Simulation summary

Compound; Symmetry; Method; Remark; E_f [eV/atom]; measured
rhombohedral Pb4MgS2Se3; No. 166; r2SCAN meta-GGA; -; -0.8; -
Cd2HgZnTe4; Cm; WC; doubtful: it includes the strain energy of another functional's geometry; -0.2; -
Hg2Zn4S3Se3; P3m1; DFT (PBEsol); -; -0.5; -
RbBaHgBi; F-43m; optB88-vdW; -; -0.7; -
Ag3HfF7; Cm; r2SCAN meta-GGA; -; -2.5; -
tetragonal NbPd; No. 123; r2SCAN meta-GGA; -; -0.3; -
orthorhombic VPt3; No. 59; DFT (PBEsol); -; -0.5; VPt3 (I4/mmm): formation enthalpy -110 kJ/mol, or -0.284 eV/atom (direct synthesis calorimetry at 1473 K)
tetragonal TaRhAu; No. 107; DFT (PBEsol); -; -0.4; -